With r²SCAN-L, we obtain for Na2ZnGe2S6 [Cc] a volume of 23 Å³/atom. Experimentally, it has a volume of 22.68 Å³/atom (293 K, diffraction).

With HSE06+D3, we obtain for tetragonal TlSe an energy of formation of -0.3 eV/atom. Measurements on TlSe (I4/mcm) find a formation enthalpy of -0.3176 eV/atom (298 K).

With HSEsol, we obtain for W10O29 [No. 10] a net moment of 0.0 μB/atom.

With revPBE+D3, we obtain for Al20Ti2La [No. 227] a volume of 16 Å³/atom. Experiment gives Al20Ti2La (Fd-3m) a volume of 17.52 Å³/atom (298 K, diffraction).

With r²SCAN+rVV10, we obtain for helvite (Mn4Be3Si3O12S) a lattice constant a of 8.237 Å. As measured, it has a = 8.25 Å (helvine).

With rev-vdW-DF2, we obtain for defect chalcopyrite In2CdTe4 an energy of formation of -0.3 eV/atom.

With r²SCANh, we obtain for antifluorite Na2Se [Fm-3m] (on the r2SCAN+rVV10 structure) a calculated band gap of 3.2 eV.

With hybrid DFT (HSE06), we obtain for rhombohedral Sb2Te3 an electronic permittivity of 25.9. Experiment gives it an electronic permittivity of 51 (in the basal plane, 300 K, infrared reflectance).

Calculations on B2 TlBr with r²SCANh (remark: of the electrons alone, at long wavelengths) yield a refractive index of 2.29 and a birefringence of 0.000. Measurements on it find a refractive index of 2.371.

With r²SCAN0, we obtain for chalcopyrite InCuTe2 a calculated least direct gap of 1.95 eV. Experimentally, it has a band gap of 0.95 eV (chalcopyrite, 298 K).

Calculations on Ag2MoO4 [Fd-3m] with DFT (r2SCAN) (remark: of the electrons alone, at long wavelengths) yield a refractive index of 2.19 and a birefringence of 0.000.

Calculations on α-Cd3P2 with r²SCAN+rVV10 yield an energy of formation of -0.1 eV/atom. As measured, it has a formation enthalpy of -27.4 kcal/mol (298 K).

Calculations on SnCoCu2S4 [No. 121] with r²SCAN+rVV10 (remark: the highest of several in any direction; with PBEsol+U's ε∞) yield a LO phonon at Γ of 351 cm⁻¹.

With LAK, we obtain for Mg7Si4O16H2 [No. 5] a lattice constant a of 10.196 Å, a lattice constant b of 11.607 Å, a lattice constant c of 5.669 Å and a cell angle β of 126.31 degrees.

Calculations on SrO2H2 [No. 62] with rev-vdW-DF2 yield a lattice constant a of 9.863 Å, a lattice constant b of 3.909 Å and a lattice constant c of 6.027 Å.

With BLYP, we obtain for pyrite FeS2 a net moment of 0.0 μB/atom.

Calculations on PtPb [P63/mmc] with DFT-PBE yield an energy of formation of -0.2 eV/atom. When PtPb (P63/mmc) is measured, the formation enthalpy is -69 kJ/mol (give or take 0.034, by direct synthesis calorimetry).

With r²SCANh, we obtain for B1 SrS a TO phonon at Γ of 186 cm⁻¹. Measurements on SrS (Fm-3m) find a zone-centre TO phonon of 185 cm⁻¹.

Calculations on Li2B4O7 [No. 110] with HSE06+D3 yield a volume of 9 Å³/atom. In experiments on it, the volume is 8.89 Å³/atom (diffraction).

With HSEsol, we obtain for C14 Mn2Ta a spin moment of Ta of 0.11 μB and a spin moment of Mn of 3.73 μB.

With LC-ωPBE, we obtain for BaIn2O4 [P21/c] (on the r2SCAN structure) a calculated least direct gap of 7.94 eV. In the lab, it shows a band gap of 2.8 eV (monoclinic, powder, diffuse reflectance).

Calculations on CsCl-type CsI [Pm-3m] with rVV10 yield a TO phonon at Γ of 65.3 cm⁻¹. Experimentally, it has a zone-centre TO phonon of 61 cm⁻¹.

Calculations on antifluorite Li2Te with DFT-PBE yield a calculated least direct gap of 3.15 eV.

With r²SCAN0, we obtain for perovskite MgKF3 [No. 221] (remark: the highest of several) a LO phonon at Γ of 579 cm⁻¹.